When CuC₃₂N₈Cl₁₆ in C2/m is calculated with r2SCAN+rVV10, the cell volume per atom is 14.6 Å^3/atom. Measurements on CuC32N8Cl16 (C2/m) find a volume of 14.98 Å³/atom (295 K, diffraction).
We ran r²SCAN on ZrMn₆Fe₆ in Cm and found that its cell volume per atom is 13.7 Å^3/atom.